According to PET-MAD-S 1.6+D3(BJ) (machine-learned potential), tetragonal TiSi4C5 (I-4m2, No. 119) has a K_0 of 204 GPa.
At the r²SCAN+D3(BJ)-ATM level, tetragonal Ag2Na2Cl3Br (P4/mmm, No. 123) shows an electron effective mass m* of 0.31 m0.
According to optPBE-vdW, tetragonal Sn2Hf (I4/mcm, No. 140) has a N(E) within ~0.4 eV of E_F of 0.602 states/eV per atom.
According to r2SCAN meta-GGA, tetragonal Pb2Rh (I4/mcm, No. 140) (cell parameters taken from RhSn2) (remark: without LO-TO splitting) has a top zone-centre optical mode of 227 cm^-1.
At the HSE06 hybrid DFT level, monoclinic AlAu2 (C2/m, No. 12) (remark: doubtful: it relaxed to a cell whose proportions differ from the given one's by over 8%) shows a N(E) within ~0.2 eV of E_F of 0.207 states/eV per atom.
According to GGA-PBEsol, trigonal BeBaPH (P3m1, No. 156) has a volume of 16.7 A^3/atom.
According to vdW-DF-cx, monoclinic CdZn3O2S2 (C2, No. 5) has a calculated bandgap of 0.87 eV.
At the PET-OMat-S (machine-learned potential) level, tetragonal Al4YSr (I-4m2, No. 119) (remark: without LO-TO splitting) shows a top zone-centre optical mode of 393 cm^-1.
According to r2SCAN meta-GGA, trigonal Zn2Ni2NbTi (P-3m1, No. 164) (+2% [1-100] uniaxial strain) has a volume of 13.5 A^3/atom.
According to AM05, cubic GaCo4Y (F-43m, No. 216) has a total magnetic moment per atom of 0.75 Bohr magnetons per atom. In the lab, GaCo4Y (alloy, P6/mmm) shows a saturation moment per atom of 0.7167 μB (4 K, magnetisation to 9 T).
According to DFT-LDA, hexagonal CoTiSi (P-62m, No. 189) (-1.2% [11-20] uniaxial strain) has a volume of 12.2 A^3/atom.
At the rVV10 level, MoZr2Se3Te3 (Cm) (remark: not the ground state; without LO-TO splitting) shows a top zone-centre optical mode of 228 cm^-1.
According to HISS+SOC, monoclinic MgP2O6 (C2/m, No. 12) has a calculated bandgap of 8.59 eV.
At the r2SCAN meta-GGA level, RbSiH2 (C2) (+1% biaxial strain in the (100) plane) shows an a-axis length of 11.71 Å, a length of lattice vector b of 5.530 Å, a unit-cell parameter c of 8.067 Å, a crystallographic density D_x of 1.959 g/cm³, a mean NN distance of 1.879 Å and a shortest Si nearest-neighbour distance of 1.537 Å.
At the r2SCAN meta-GGA level, tetragonal GaAgZr4 (I422, No. 97) (-0.8% [100] uniaxial strain) shows a lowest zone-centre optic mode frequency (negative when imaginary) of 99.57 cm^-1.
According to r²SCAN+rVV10, orthorhombic Al3Cu2NiTiY2 (Amm2, No. 38) has a formation enthalpy of -0.45 eV/atom.